TiMo₂HfO₈ in P2/m; DFT-r2SCAN; density of states within about 0.4 eV of the Fermi level 0.303 states/eV per atom; spin polarisation near the Fermi level 99.40 %; largest spin moment on one atom 1.682 μB
CoRbSe₂ in C2/c; DFT-PBEsol; density of states within about 0.4 eV of the Fermi level 0.863 states/eV per atom; largest spin moment on one atom 1.037 μB
Sn₂In₄Ag₂Au₃Cu in Pmm2; DFT-r2SCAN (remark: doubtful: the k-mesh, or the interpolation on it, may be too coarse); density of states within about 0.4 eV of the Fermi level 0.395 states/eV per atom; energy relative to the Fmm2 order 3.348 meV/atom
Bi₉Cd₄Sr₉ in Pbam, (010) biaxial strain, ε = -1%; DFT-HSE06; density of states within about 0.4 eV of the Fermi level 0.232 states/eV per atom; energy relative to the unstrained cell 1.315 meV/atom; mean in-plane stress, positive in tension -0.640 GPa
MnCr₄AgSe₈ in F-43m, (001) biaxial strain, ε = -0.8%; DFT-r2SCAN; density of states within about 0.4 eV of the Fermi level 0.236 states/eV per atom; spin polarisation near the Fermi level 76.27 %; largest spin moment on one atom 4.108 μB
Pt₄SnS₄Se₆ in P3m1; GFN1-xTB (tight binding); density of states within about 0.4 eV of the Fermi level 0.209 states/eV per atom
SnZn₂Au₈ in C2/m; DFT-PBEsol; density of states within about 0.4 eV of the Fermi level 0.276 states/eV per atom
Mg4La2AuAg in Amm2; optB88-vdW; density of states within about 0.4 eV of the Fermi level 0.657 states/eV per atom
Au₂U in Cmmm; r2SCAN-L (remark: doubtful: the cells may be in different spin or electronic states, so their differences needn't come from the stated change); density of states within about 0.4 eV of the Fermi level 1.072 states/eV per atom; largest spin moment on one atom 2.675 μB; vs experiment: Au2U (P6/mmm): ordered moment = 1 μB (for U, 2 K, magnetometry and neutron diffraction)
SnIn₄Se₈ in R3m; DFT-PBEsol; density of states within about 0.4 eV of the Fermi level 0.391 states/eV per atom
Ta₂PdO₆ in Cmmm; DFT-PBEsol; density of states within about 0.4 eV of the Fermi level 0.396 states/eV per atom; energy relative to the P42/mnm order 36.87 meV/atom
Mn₃B in Pnma; DFT-r2SCAN; density of states within about 0.4 eV of the Fermi level 0.541 states/eV per atom; spin polarisation near the Fermi level -27.02 %; largest spin moment on one atom 3.367 μB
SiPtGe in Pnma; DFT-PBEsol; density of states within about 0.4 eV of the Fermi level 0.382 states/eV per atom
C₃Te₂ in Cmce, at 8 GPa; r2SCAN+D4; density of states within about 0.4 eV of the Fermi level 0.378 states/eV per atom
Sn₃MoS₇Te in P3m1; DFT (LDA); density of states within about 0.4 eV of the Fermi level 0.407 states/eV per atom
PtZrGe in Pnma, (001) biaxial strain, ε = -1%; TASK; density of states within about 0.4 eV of the Fermi level 0.194 states/eV per atom